Task: estimate the rigid-ion Morse (force field) result for ordered Mg<sub>0.5</sub>Zn<sub>0.5</sub>O in R-3m (under biaxial strain of -0.75% in the (11-20) plane).
Answer: volume per atom 9 A^3/atom

Task: estimate the r²SCAN result for AlB2-type magnesium diboride.
Answer: volume per atom 10 A^3/atom
In the lab, it shows a volume of 9.68 Å³/atom (diffraction).